Formula, Symmetry, System, Functional, Remark, Result, experiment
NbTaN2, "P-3m1, #164", -, PBEsol, -, volume 11 A^3/atom, -
CoPt, "Pm-3m, #221", at 4 GPa, PBEsol, -, N(E) within ~0.2 eV of E_F 1.646 states/eV per atom; average Fermi velocity 2.360 10⁵ m/s; degree of spin polarisation around E_F -85.74 %; maximum site-projected spin moment 1.960 μ_B; enthalpy relative to the P-6m2 phase 141.2 meV per atom, "CoPt (P4/mmm): ordered moment 1.7 μB (for Co, on a powder)"
Li3In2Bi2, C2/m, -, r2SCAN, doubtful: it includes the strain energy of another functional's geometry, enthalpy of formation -0.2 eV/atom, -
Fe3CoB4, "Pm, #6", -, PET-OMat-S (machine-learned potential), without LO-TO splitting, maximum zone-center phonon frequency (no LO-TO splitting) 744 cm⁻¹, -
AgP2BiSe6, -, "nanosheet, -3% biaxial strain in its plane", HSE06@PBE, doubtful, ionisation energy 6.2 eV, -
Ba2ZrSi2O8, "P4bm, #100", -1.5% biaxial strain in the (001) plane, PBE, doubtful, directionally averaged hole effective mass (harmonic mean) 3.149 m0, -
Pb2ZrSnO6, "R3m, #160", -, r2SCAN, doubtful: it includes the strain energy of another functional's geometry, enthalpy of formation -2.2 eV/atom, -
Hf2N2S, "P63/mmc, #194", -1.5% biaxial strain in the (0001) plane, PET-OMat-S (machine-learned potential), without LO-TO splitting, maximum zone-center phonon frequency (no LO-TO splitting) 639 cm⁻¹, -
VNb3N4, "R-3m, #166", at 16 GPa, r2SCAN, -, N(E) within ~0.2 eV of E_F 0.553 states/eV per atom, -
half-Heusler VRuSb, -, -, PBE, -, calculated energy band gap 0.2 eV, -
YMn4Co3O12, "Im-3, #204", -, PBE+U, -, lattice parameter along the a axis 7.430 angstrom, -
B1 barium sulphide, -, at 0.5 GPa, GW (G₀W₀@LDA), -, calculated energy band gap 3.6 eV, "BaS (rock salt, Fm-3m) at ambient pressure: band gap 3.8 eV (indirect)"
BST50, "P4/mmm, #123", on the lattice of BaSrHf2O6, LDA+U, doubtful, directionally averaged hole effective mass (harmonic mean) 1.236 m0, -
CoPdSi2, "P21, #4", +1% biaxial strain in the (001) plane, PBEsol, -, lattice parameter along the a axis 4.636 angstrom; lattice constant b 4.658 angstrom; cell length c 4.549 angstrom; calculated density 7.492 g cm⁻³; average nearest-neighbor distance 2.382 angstrom; shortest Co–X distance (X in the first shell) 2.351 angstrom, -
Cr3MnSe4, P2/m, -, HSE06, -, calculated energy band gap 0.0 eV, -
Al3Ti2N3O4, "I-4m2, #119", -, SevenNet-l3i5 (machine-learned potential), without LO-TO splitting, maximum zone-center phonon frequency (no LO-TO splitting) 942 cm⁻¹, -
Ti2S3O, "Amm2, #38", -0.8% uniaxial strain along [010], PBEsol, -, volume 16 A^3/atom, -
zirconium orthosilicate, "F-43m, #216", at 1.5 GPa, PBE, -, calculated direct band gap 4.976 eV, -
HfZrTi2Si4, "Pmmm, #47", -, PET-OMat-S (machine-learned potential), -, lowest Γ-point phonon frequency excluding acoustic modes (imaginary reported as negative) -60.44 cm⁻¹, -
nickel monosilicide, "Pmmn, #59", at 4 GPa, PBE, -, lattice parameter along the a axis 2.980 angstrom; lattice constant b 3.269 angstrom; cell length c 4.695 angstrom; calculated density 6.301 g cm⁻³; average nearest-neighbor distance 2.345 angstrom; shortest Ni–X distance (X in the first shell) 2.345 angstrom, "NiSi (B31 (MnP type), Pnma) at ambient pressure: density 5.86 g/cm³; NiSi (Pmmn): a = 3.027 Å (powder XRD, on the paper's own axes)"
Cd3Mg2S5, R3m, -, PBE, -, calculated direct band gap 1.582 eV, -
HfSi3C2Ge2, "P3m1, #156", -, PET-MAD-S 1.6 (machine-learned potential), -, volume 15 A^3/atom, -
B1 lead(II) telluride, -, -, WC, -, volume 33 A^3/atom, volume 33.90 Å³/atom (diffraction)
TiTaAl6, P4/mmm, +1% biaxial strain in the (001) plane, r2SCAN, -, N(E) within ~0.2 eV of E_F 0.277 states/eV per atom, -